DFT results

crystal; space group; case; method; calculated energy band gap [eV]; experiment
In3Pd2Sc3(10-10) slab; #189; 19.2 Å thick film; HISS; 0.00; -
LaPdAuSn2; P21/m; (010) surface, 9.2 Å film; EV93; 0.00; -
As2CsNaPt; #63; -; HSE06; 1.49; -
N3ScY2(11-20) slab; #164; 6.7 Å thick film; HSEsol; 2.00; -
O4TiV(010) slab; #11; 3.7 Å thick film; HSE06; 2.25; -
Co5Pt4; I4/mmm; (110) surface, 11.1 Å film; HSE06; 0.00; -
Pb5SnTe6; #12; -; HSE06; 0.93; -
AgGaSTe(010) slab; #9; 12.7 Å thick film; HISS; 2.54; -
AlHPRb(11-20) slab; #186; 5.9 Å thick film; HSE03; 1.60; -
Ir2Rh(001) slab; #71; 4.0 Å thick film; PBEsol+DMFT; 0.00; -
CuGeAsS; R3m; -; r²SCAN+SOC; 0.00; -
Ag2Nb; #191; -; HSE06; 0.00; -
CaLaSi2; Cmcm; -; HSE06; 0.00; -
PS2Sc4Si(100) slab; #119; 13.1 Å thick film; HSE06; 0.00; -
CsAgS3; C2/c; -; HSE06; 2.46; -
Ag8Y(110) slab; #139; 18.6 Å thick film; HISS; 0.00; -
AcOBr; P4/nmm; (100) surface, 6.4 Å film; r²SCAN+D3(BJ)-ATM; 3.94; -
Se3Te2Zn5; #160; -; r²SCAN+SOC; 0.65; -
NiScY2Zn2; #10; -; HSE06; 0.00; -
CrB-type BNi; -; -; mBEEF; 0.00; band gap 0 eV (metallic, no gap)
CNb2Se2; #166; sheet, number of layers: 2; HSE06+D3(BJ); 0.00; -
AlGa3N4(11-20) slab; #160; 4.7 Å thick film; HSE06; 2.48; Al0.25Ga0.75N (alloy): optical gap 4.2 eV (film, nanostructure, 10 K, approximate absorption edge, waveguide layer in GaN quantum dot heterostructure, photoluminescence excitation)
L21 InMnPd2; -; -; HSE06; 0.00; -
Nb2S6W; #12; sheet, layer number N = 1; PBEsol+DMFT; 0.00; -
tetragonal Ba2O6TaY(100) slab; -; 11.8 Å thick film; r²SCAN+D3(BJ)-ATM; 3.86; bulk Ba2O6TaY (Fm-3m): band gap 4.6 eV (powder, diffuse reflectance)
BaPd2Ge; P63/mmc; (11-20) surface, 8.8 Å film; HSE06; 0.00; -
CoO6SeSr; #149; -; r²SCAN+rVV10; 0.00; -
Ag2GeHgSSe3(010) slab; #8; 4.1 Å thick film; HISS; 3.19; -
Br5Na2Tl3; -; (100) film, thickness t ≈ 13 Å (ordered-cell indices), Ag substitution at the outermost Tl sites; HSE12+SOC; 3.77; -
MgSSeZn; #186; -; PBEsol; 1.91; -
Rb2In2As2O; C2/m; (010) surface, 10.7 Å film; r2SCAN; 0.99; -
AgScSr2Te4; #10; -; PBE0; 1.64; -